Computed values

At the DFT-PBEsol level, the (100) surface of beta-Ga2O3 [C2/m] (11.9 Å film) shows an EA of 4.86 eV. In the lab, it shows an electron affinity of 4 eV (single crystal, (100) face, photoemission spectroscopy). At the SCAN level, the (110) surface of AlSb [F-43m] (6.6 Å film) shows an EA of 4.91 eV. As measured, it has an electron affinity of 3.65 eV (single crystal, (110) face, photoelectric threshold minus gap). At the DFT-PBE level, a sheet of SnPtS2Se2 [C2/m] (2 layers) shows an EA of 4.80 eV. According to DFT-PBE, ordered Cd0.5Zn0.5Te(110) surface [I-42d, No. 122] (8.9 Å thick film) has an EA of 3.68 eV. At the PBEsol+D3(BJ) level, a sheet of In2SeS [P3m1] (2 layers) shows an EA of 4.72 eV. At the HSE06@PBE level, a sheet of PbSeO3 [P21/m] (1 layer) shows an EA of 2.08 eV. At the DFT (LDA) level, a sheet of Sb4Se3Te3 [P2/m] (2 layers) shows an EA of 4.79 eV. According to DFT-PBEsol, the (100) surface of rutile SnO2 [P42/mnm] (12.1 Å film) has an EA of 6.72 eV. In the lab, SnO2 (P42/mnm) shows an electron affinity of 4.8 eV. According to DFT-PBE, the point defect Sb_Te in a sheet of InTeI (dopant: Sb, 12.5%) (remark: doubtful) has an EA of 5.46 eV. At the HSE06@PBE level, ordered Mg0.5Zn0.5O(001) surface [I41/amd, No. 141] (8.6 Å thick film) shows an EA of 3.02 eV. According to RPBE, the (001) surface plane of BaS2 (barium disulfide) [Cmcm, No. 63] (6.0 Å thick film) has an EA of 2.46 eV. According to DFT-PBE, the (11-20) surface of Al2CS [R3m] (6.8 Å film) has an EA of 4.04 eV.